| Crystal | Symmetry | Functional | Remark | Result | measured |
|---|---|---|---|---|---|
| ZnBeGeSiN4 | Pmc21 | HSEsol | - | calculated E_g^dir 4.41 eV; ρ_calc 5.02 g/cm³ | - |
| Be2TiN2 | P63/mmc, no. 194 | r2SCANh | - | calculated E_g^dir 1.77 eV; ρ_calc 4.16 g/cm³; E_compound − E_competing phases 74 meV atom⁻¹ | - |
| BiInO4 | P-421m, no. 113 | HSE | - | calculated E_g^dir 0.80 eV | - |
| LiTiSiO4 | P4122, no. 91 | HSE | - | calculated E_g^dir 2.91 eV; ρ_calc 3.69 g/cm³; E_compound − E_competing phases 34 meV atom⁻¹ | - |
| Be4TeSe3 | R3m | HSE | - | calculated E_g^dir 3.59 eV; calculated band gap including spin-orbit coupling 2.00 eV | - |
| Lu2MoO6 | C2/c, no. 15 | HSE | - | calculated E_g^dir 3.19 eV | - |
| ZnIn2SnP4 | I-42m | HSE | - | calculated E_g^dir 1.46 eV | - |
| NdYN2 | Pna21 | HSE | 4f levels left out | calculated E_g^dir 2.05 eV; calculated band gap including spin-orbit coupling 1.95 eV | - |
| NaCuSnTe2 | Pnma, no. 62 | r2SCAN+rVV10 | - | calculated E_g^dir 0.96 eV | - |
| Ca4RuO6 | R-3c, no. 167 | HSE | - | calculated E_g^dir 1.94 eV; calculated band gap including spin-orbit coupling 1.86 eV | - |
| B3 MgTe | - | HSEsol | - | calculated E_g^dir 3.25 eV; calculated band gap including spin-orbit coupling 2.96 eV; ρ_calc 3.80 g/cm³; E_compound − E_competing phases -473 meV atom⁻¹ | band gap = 3.5 eV (quoted in the Experimental column of Table 1), band gap = 3.4 eV (zincblende, direct, low temperature); MgTe (wurtzite, P63mc): density = 3.85 g/cm³ |
| NbW2S5Cl | Pm | HSE06+D3 | - | calculated E_g^dir 1.52 eV; calculated band gap including spin-orbit coupling 1.24 eV; ρ_calc 7.03 g/cm³; E_compound − E_competing phases 33 meV atom⁻¹ | - |